At the PBE+U level, Ti2FeNaO6 in #99 shows a ΔEf of -2.68 eV per atom. According to AM05, Sc3AlO6 in #146 (uniaxial [0001] strain of +3%) (remark: doubtful) has a conduction-band effective mass of 2.35 m_0. At the optB88-vdW level, ZnCaO2 in #115 shows a conduction-band effective mass of 0.26 m_0. According to B3LYP, wurtzite GaSb in P63mc (remark: doubtful: the run may have ended in a false, metastable or unconverged electronic or spin state) has a calculated direct band gap of 0.354 eV. As measured, GaSb (P63mc) has a band gap of 0.84 eV (nanostructure, monochromated valence EELS onset).